First-principles data

| Formula | Space group | Functional | Lattice parameter along the a axis [Å] | Lattice parameter b [Å] | Cell parameter along the c axis [Å] | Density ρ [g/cm^3] | Average distance from each atom to its closest neighbor [Å] | Angle β between the conventional lattice vectors a and c [deg] | expt. |
|---|---|---|---|---|---|---|---|---|---|
| monoclinic RuScSr₂O₆ | C2/m | DFT-HSE06 | 9.734 | 5.621 | 5.659 | 5.489 | 2.072 | 125.4 | b = 5.627 Å (powder, combined neutron and synchrotron X-ray Rietveld refinement, on the paper's own axes) |